First-principles data

Q: What does PBE give for Hf3TiN4 [Pm-3m] (+1.5% uniaxial strain along [111], other dimensions held)?
A: The computed E_gap is 0.00 eV.

Task: estimate the PBE result for the zirconium niobium titanium silicide ZrNb₂TiSi₄ [Pmm2, No. 25].
Answer: computed E_gap 0.00 eV

Q: What does r2SCAN give for the Ti-W-Cu compound TiWCu₂ [P4mm, No. 99]?
A: The formation energy per atom is 0.19 eV per atom.

Task: estimate the mBJ result for Ca3ZnS4 [Pm-3m] (remark: doubtful).
Answer: hole effective mass (harmonic mean over directions) 0.547 m0

Task: estimate the PBE result for cotunnite-type SrH₂ [Pnma, No. 62].
Answer: computed minimum direct energy gap 3.840 eV

Q: What does PET-OMat-S (machine-learned potential) give for corundum-type Ga₂O₃ ((0001) biaxial strain, ε = +1.2%)?
A: The strain energy per atom is 3.716 meV per atom and the half-trace of the in-plane stress tensor (compression negative) is 4.835 GPa.

Task: estimate the PBEsol result for Sc₂RuN₂O₂ [P-6m2, No. 187].
Answer: density ρ 5.153 g cm⁻³, mean NN distance 2.067 Å, lattice constant a 3.182 Å, unit-cell parameter c 9.226 Å and Ru-site bond length averaged over the 3 nearest neighbours 1.837 Å

Task: estimate the PBEsol result for a sheet of ZrSSe (remark: doubtful).
Answer: CBM depth below vacuum 5.25 eV

Task: estimate the CHGNet 0.3.0 (machine-learned potential) result for the indium gallium oxide InGaO₃ [R-3, No. 148] (+1% (0001) biaxial strain, out-of-plane dimension fixed).
Answer: strain energy per atom 2.636 meV per atom and half-trace of the in-plane stress tensor (compression negative) 3.748 GPa

Task: estimate the PBE result for the Fe-Co-Ag-Pb compound FeCoAgPb [F-43m, No. 216].
Answer: formation energy per atom 0.52 eV per atom

Q: What does RPBE give for a 2D form of ordered TiS₀.₅Se₁.₅?
A: The WF is 5.28 eV.

Task: estimate the LDA result for GaAl₃As₃Sb [R3m, No. 160].
Answer: lowest Γ-point phonon frequency excluding acoustic modes (imaginary reported as negative) 45.42 cm^-1

Task: estimate the r2SCAN result for Ge3C2S2 [P3] (+1% biaxial strain in the (0001) plane).
Answer: cell volume per atom 19.9 A^3/atom

Q: What does PBE+U give for VMn₆SbO₁₂ [C2/m, No. 12]?
A: The largest on-site spin moment is 4.040 Bohr magnetons.

Q: What does r2SCAN give for vacancy-ordered double perovskite Rb₂PtI₆ (remark: doubtful)?
A: The hole effective mass (harmonic mean over directions) is 0.844 m0.

Q: What does PBE give for Pt2P [P4/nmm]?
A: The density ρ is 14.75 g cm⁻³, the mean NN distance is 2.319 Å, the lattice constant a is 3.966 Å, the unit-cell parameter c is 6.029 Å and the P-site bond length averaged over the 9 nearest neighbours is 2.649 Å.

Task: estimate the r²SCAN+rVV10 result for 2H-WSe2 [P63/mmc] (remark: without LO-TO splitting).
Answer: highest-frequency Γ mode without LO–TO splitting 310 cm^-1
When it is measured, the highest zone-centre phonon is 310 cm⁻¹ (resonant Raman scattering).

Task: estimate the LDA result for Co2RuSi [Fm-3m] (remark: doubtful).
Answer: magnetization M 0.75 μB/atom

Q: What does PBEsol give for 211 MAX phase Nb₂AlC?
A: The cell volume per atom is 14.3 A^3/atom.

Task: estimate the PBE0@PBE result for CdSnO2 [P21/m].
Answer: computed E_gap 1.84 eV

Q: What does PBEsol give for ordered In₀.₅Al₁.₅O₃ [R3, No. 146] (remark: without LO-TO splitting)?
A: The highest-frequency Γ mode without LO–TO splitting is 702 cm^-1.

Task: estimate the PBE0@PBE result for LiAgGeO3 [Pmm2].
Answer: computed minimum direct energy gap 3.266 eV

Task: estimate the optB88-vdW result for the tantalum niobium nitride TaNb₅N₆ [C2/m, No. 12].
Answer: computed E_gap 0.00 eV

Task: estimate the r2SCAN result for VN [P4/nmm].
Answer: computed E_gap 0.00 eV
As measured, VN (NaCl type, Fm-3m) has a band gap of 0 eV (a metal, no gap).

Task: estimate the PBE+U result for the calcium cobalt fluoride CaCoF₅ [C2/c, No. 15].
Answer: largest on-site spin moment 3.260 Bohr magnetons

Task: estimate the r2SCAN result for the cobalt zinc oxide Co₇ZnO₈ [Cm, No. 8].
Answer: computed gap between occupied and unoccupied bands at the sampled k-points (may overestimate the band gap, reported as 0 below 0.1 eV) 0.36 eV

Task: estimate the SevenNet-0 (machine-learned potential) result for the cesium ytterbium fluoride Cs₃YbF₆ [Fm-3m, No. 225] (remark: doubtful: the cell is unstable against strain in DFT).
Answer: longitudinal sound velocity vl (polycrystalline) 2.809 km/s, S-wave velocity of the polycrystalline material 1.351 km/s and Debye temperature derived from elastic moduli 155.9 K

Q: What does r²SCAN+D3(BJ) give for ordered ReSe₀.₇₅Te₁.₂₅ [Pm, No. 6]?
A: The Re-site bond length averaged over the 8 nearest neighbours is 2.709 Å.

Task: estimate the PBEsol result for Cd₆Se₅Te [Cm, No. 8] ((100) biaxial strain, ε = +1.6%).
Answer: hole effective mass (harmonic mean over directions) 0.193 m0

Q: What does PBEsol give for Ta2NbWC3 [R3m] (at 10 GPa)?
A: The DOS within ~0.2 eV of EF is 0.209 states/eV per atom.

Q: What does PBE give for InSc2N3 [Immm] (on the lattice of BiSc2N3)?
A: The mean NN distance is 2.319 Å and the In-site bond length averaged over the 6 nearest neighbours is 2.426 Å.

Task: estimate the GFN1-xTB (tight binding) result for ordered Sn₀.₇₅Ge₀.₂₅ [P-4m2, No. 115].
Answer: lowest Γ-point phonon frequency excluding acoustic modes (imaginary reported as negative) 19.35 cm^-1